Computed values

Task: estimate the DFT (r2SCAN) result for CuAu-ordered CuGaS₂ [P4̄m2, #115].
Answer: atomic volume 18.6 Å^3/atom
In the lab, CuGaS2 (I-42d) shows a volume of 18.72 Å³/atom (diffraction).